Simulation summary

Crystal  Symmetry  System  Theory  Remark  Result  expt.
YPtSb  F-43m, cubic  -  HSE06  -  calculated lowest direct band-gap energy E_dir 1.018 eV  band gap 0.16 eV (high-temperature resistivity)
ordered In0.5Ga0.5As  P3m1, trigonal  +1.6% biaxial strain in the (0001) plane, other dimensions held  GFN1-xTB (tight binding)  -  E_strain 4.934 meV/atom; average in-plane stress (σxx + σyy)/2 (tensile > 0) 1.888 GPa  -
CdI2-type HfSe2  -  +1% biaxial strain in the (0001) plane  PET-OMat-S+D3(BJ) (machine-learned potential)  without LO-TO splitting  ω_max(Γ) 216 cm^-1  -
ordered Ti0.5Zr0.5Si2  Amm2, orthorhombic  on the lattice of TiVSi4  LDA  -  average nearest-neighbor distance 2.445 Å; average distance from the Zr site to its 10 nearest neighbors 2.640 Å  -
FeB-type YNi  Pnma  -  PBEsol  -  a-axis length 7.019 Å; length of lattice vector b 4.083 Å; c 5.392 Å; D_calc 6.345 g/cm^3; average nearest-neighbor distance 2.659 Å; distance from yttrium to the closest atom in its first coordination shell 2.831 Å  a = 7.12 Å (single crystal, single-crystal rotation and Weissenberg X-ray photographs, on the paper's own axes)
Zr3NbC4  Pm-3m, cubic  -  PBEsol  -  D_calc 7.024 g/cm^3; average nearest-neighbor distance 2.305 Å; a-axis length 4.611 Å; average distance from the Nb site to its 6 nearest neighbors 2.305 Å  -
MnFe2CoNi8  C2/m, monoclinic  -  PBE  -  magnetization M 1.26 Bohr magnetons per atom  -
SnSi4Ge5  I-4m2  -  r2SCAN  -  volume per atom 22.6 A^3/atom  -
wurtzite BP  -  -  GW (G0W0 from PBE)  -  calculated energy gap 1.66 eV  BP (zinc blende, F-43m): band gap 2.0 eV
BaSr2Ru3O9  P4/mmm, tetragonal  -0.5% biaxial strain in the (100) plane  PBEsol  -  c 11.77 Å; D_calc 6.946 g/cm^3; average nearest-neighbor distance 2.117 Å; distance from strontium to the closest atom in its first coordination shell 2.728 Å; maximum first-shell Sr–neighbour separation r_max 2.778 Å; strain component in the direction normal to (100) 0.389 %  -
HfZr2NbO8  P-4m2  -  PBEsol  -  volume per atom 10.8 A^3/atom  -
Cd2YCP  P4mm  -  PET-OMAD-S (machine-learned potential)  -  minimum optical phonon frequency ω_min at the Γ point (imaginary modes negative) 31.92 cm^-1  -
K2NiF6  Fm-3m, cubic  on the lattice of Rb2NiF6  r2SCAN  -  me* 3.83 m_0  -
CdZnCl2Br2  Cm, monoclinic  +2% biaxial strain in the (100) plane  PBE+D3(BJ)  -  volume per atom 25.8 A^3/atom  -
w-BN  -  -  MS2  -  formation enthalpy -1.28 eV/atom  formation enthalpy -263.2 kJ/mol (powder, 298.15 K, fluorine bomb calorimetry)
LaIr3GeSi  P63/mmc  -  r2SCAN  doubtful: it includes the strain energy of another functional's geometry  E − E(P6/mmm ordering) 16.72 meV/atom  -